DFT results

We ran r²SCAN+D3(BJ)-ATM on IrCsTe2 in R-3m (under uniaxial strain of +0.75% in the [0001] direction) (remark: without LO-TO splitting) and found that its top zone-centre optical mode is 175 cm⁻¹. When W2HfO8 in P-3m1 (+1.6% isotropic strain within the (0001) plane) is calculated with HSE06+D3 (remark: without LO-TO splitting), the top zone-centre optical mode is 1068 cm⁻¹. When wurtzite CdTe in P63mc (under uniaxial strain of +1% in the [0001] direction) is calculated with CHGNet 0.3.0 (machine-learned potential) (remark: without LO-TO splitting), the top zone-centre optical mode is 104 cm⁻¹. In the lab, unstrained CdTe (F-43m) shows a highest zone-centre phonon of 141 cm⁻¹ (Raman scattering). We ran PBEsol on ZnCaSSe in P-4m2 (remark: without LO-TO splitting) and found that its top zone-centre optical mode is 331 cm⁻¹. We ran HSE06 on Cu4BaAs2 in Cmmm (in the unit cell of BaCu4P2) (remark: without LO-TO splitting) and found that its top zone-centre optical mode is 267 cm⁻¹. We ran PET-OMat-S (machine-learned potential) on PbMn4Ca2Ge3 in Amm2 (remark: without LO-TO splitting) and found that its top zone-centre optical mode is 269 cm⁻¹. When Zn5MgSe6 in P3m1 is calculated with PBEsol (remark: without LO-TO splitting), the top zone-centre optical mode is 323 cm⁻¹. We ran HSE06 on ZnZr5 in P4/mmm (remark: without LO-TO splitting) and found that its top zone-centre optical mode is 188 cm⁻¹. We ran PBEsol on Ga2Al3N5 in Imm2 (at 10 GPa) (remark: without LO-TO splitting) and found that its top zone-centre optical mode is 806 cm⁻¹. We ran PET-OMat-S (machine-learned potential) on PbV3 in Pm-3n (in the unit cell of V3Pt) (remark: without LO-TO splitting) and found that its top zone-centre optical mode is 300 cm⁻¹. When AuPdRhZr in Pmmm (+1.6% [010] uniaxial strain, lateral dimensions fixed) is calculated with PBEsol (remark: without LO-TO splitting), the top zone-centre optical mode is 193 cm⁻¹. When SnCuZr2 in P4/mmm is calculated with HSE12s (remark: without LO-TO splitting), the top zone-centre optical mode is 248 cm⁻¹. When CuRhTe4 in P2/m is calculated with PBEsol (remark: without LO-TO splitting), the top zone-centre optical mode is 213 cm⁻¹. When MgCd3S3Te in R3m is calculated with PET-OMAD-S (machine-learned potential) (remark: without LO-TO splitting), the top zone-centre optical mode is 315 cm⁻¹. When Cu2ZnCl4 in I-42m is calculated with HISS+SOC (remark: without LO-TO splitting), the top zone-centre optical mode is 290 cm⁻¹. We ran r²SCAN on Mg2Cd4S3Se3 in P3m1 (at 3 GPa) (remark: without LO-TO splitting) and found that its top zone-centre optical mode is 389 cm⁻¹.